Computed values

DFT-PBEsol run on Cd₃HgS₃Te (Pmm2) finished: K0 = 55 GPa
SevenNet-0 (machine-learned potential) run on Mo₂IrZn (P4/mmm) finished: K0 = 253 GPa
PET-MAD-S 1.6 (machine-learned potential) run on Ag₂CdGeTe₄ (I4̄) finished: K0 = 43 GPa
MACE-MPA-0 (machine-learned potential) run on LiYAuIn (F-43m) finished: K0 = 81 GPa
DFT-PBEsol run on TaZrSi (Fmmm) (remark: doubtful: it relaxed to a cell whose proportions differ from the given one's by over 8%) finished: K0 = 176 GPa
DFT-PBEsol run on PbGe₂Si₂ (R3m) finished: K0 = 60 GPa
PET-OMAD-S (machine-learned potential) run on BaCaMo₂O₈ (I4̄) finished: K0 = 68 GPa
MACE-MPA-0 (machine-learned potential) run on ZrWTiN₂ (Cc) finished: K0 = 225 GPa
EAM (force field) run on L12 TiNi₃ finished: K0 = 141 GPa
PET-OMat-S (machine-learned potential) run on NiRu₃Cu₈ (P3̄m1) finished: K0 = 172 GPa
DFT-HSE06 run on LaRh₂B₂O (I4/mmm) finished: K0 = 210 GPa
DFT-PBEsol run on Sr₅MgO₆ (C2/m) finished: K0 = 97 GPa
WC run on K3Ta2BiO9 (P-3m1) finished: K0 = 164 GPa
DFT-PBEsol run on α-SnS (Pnma), at p = 1.5 GPa finished: K0 = 48 GPa; vs experiment: SnS (Pnma) at ambient pressure: bulk modulus 38.68 GPa (polycrystal, 97% dense, ultrasonic speeds)
DFT-PBEsol run on MgBe4S2Se3 (Imm2) finished: K0 = 77 GPa
PET-OMAD-S (machine-learned potential) run on BaCaLa₂Rh (P4/mmm) finished: K0 = 31 GPa
MACE-MPA-0 (machine-learned potential) run on Ti₃VC₂Ga₂ (P3m1) finished: K0 = 153 GPa
DFT-PBEsol run on InAl₂P₂Sb (I4̄m2) finished: K0 = 67 GPa
DFT-PBEsol run on V2Sn (I4/mmm) finished: K0 = 162 GPa
DFT-PBEsol run on Sc₃ZnS (Pm3̄m) finished: K0 = 80 GPa
PET-OMat-S (machine-learned potential) run on Y2Ni2GeSi (P-6m2) finished: K0 = 84 GPa
PET-OMAD-S (machine-learned potential) run on AuCd-type MoPt finished: K0 = 288 GPa
AM05 run on Mg₂CuAlSe₄ (I4̄2m) finished: K0 = 56 GPa
DFT-PBEsol run on ordered AlP₀.₂₅As₀.₇₅ (Pmm2) finished: K0 = 76 GPa
SevenNet-l3i5 (machine-learned potential) run on NiTaP₂ (P6₃/mmc) finished: K0 = 188 GPa
DFT-PBEsol run on AlGa₂NAs₂ (Imm2) finished: K0 = 93 GPa
PET-OMat-S (machine-learned potential) run on Cd₄SSe₂Te (R3m) finished: K0 = 43 GPa
DFT-r2SCAN run on AgCdI₃ (C2/m) finished: K0 = 14 GPa
DFT-PBEsol run on SrMg₂N₂ (P3̄m1) finished: K0 = 100 GPa
DFT-PBEsol run on CsRbHOI (Cm) finished: K0 = 13 GPa
EAM (force field) run on W₅Ta₄ (C2/m) finished: K0 = 247 GPa
MACE-MPA-0 (machine-learned potential) run on Ba2SnBiO6 (Fm-3m) finished: K0 = 113 GPa